DFT results

* hexagonal Ga2SeS (space group P6_3mc), uniaxial strain ∥ [1-100]: +1%: PBE+D3 atomic volume 24 A^3/atom
* SnSi4C5 (space group P3m1): GFN1-xTB (tight binding) computed direct band gap 2.727 eV
* rhombohedral indium aluminum oxide (InAlO3) (space group R3m), (11-20)-plane biaxial strain: -1%: DFT-PBEsol computed energy band gap 2.2 eV
* monoclinic Mn2PCl (space group Cm), (001)-plane biaxial strain: +1.2%: DFT-r2SCAN DOS within ~0.4 eV of EF 0.403 states/eV per atom, largest local magnetic moment (spin contribution) 3.619 Bohr magnetons
* tetragonal intermetallic PdMn (space group P4/mmm): DFT-PBEsol (remark: not the ground state) calculated density 9.284 g cm⁻³, nearest-neighbor distance averaged over all atoms 2.667 Å, lattice parameter a 2.938 Å, unit-cell parameter c 3.343 Å, mean distance between the manganese site and the 12 closest atoms 2.757 Å [measured: a = 2.877, c = 3.585 Å (diffraction)]
* orthorhombic titanium nickel germanide (TiNiGe3) (space group Cmmm): DFT-PBE net magnetic moment μ 0.0 μB per atom
* cubic cesium cadmium fluoride (space group Pm-3m), at the lattice parameters of CsPbF3: LAK computed direct band gap 3.844 eV
* In2AlN2As (space group Imm2): DFT-PBEsol bulk modulus 109 GPa
* monoclinic zirconium tin sulfide (ZrSn2S6) (space group C2/m): rev-vdW-DF2 computed direct band gap 0.783 eV
* WO3 (space group Pm-3m): DFT-PBE computed energy band gap 0.7 eV [measured: WO3 (P21/c): band gap 2.8 eV (approximate)]
* tetragonal strontium hafnium tin oxide (Sr2HfSnO6) (space group P4/m), at 12 GPa: DFT-PBEsol atomic volume 13 A^3/atom
* hexagonal ruthenium arsenide (space group P6_3/mmc): DFT-PBEsol atomic volume 16 A^3/atom
* monoclinic intermetallic CeCu3GaAl (space group P2/m): DFT-PBEsol (remark: doubtful) DOS within ~0.2 eV of EF 0.901 states/eV per atom
* monoclinic cobalt platinum nickel silicide (CoPtNi2Si4) (space group Pm), uniaxial strain ∥ [001]: +2%: SevenNet-l3i5 (machine-learned potential) atomic volume 13 A^3/atom
* Ta2O5 (space group Pbam): DFT-PBE calculated density 5.880 g cm⁻³, nearest-neighbor distance averaged over all atoms 1.874 Å, lattice parameter a 5.754 Å, unit-cell parameter b 12.03 Å, unit-cell parameter c 3.605 Å, shortest Ta–X distance (X any atom) 1.829 Å [measured: Ta2O5 (phase not stated): density 8.2 g/cm³ (printed as specific gravity)]
* cubic germanium telluride (space group F-43m): PET-OMat-S (machine-learned potential) (remark: doubtful: it includes the strain energy of another functional's geometry) ΔEf 0.2 eV per atom [measured: GeTe (R3m): formation enthalpy -33.5 kJ/mol]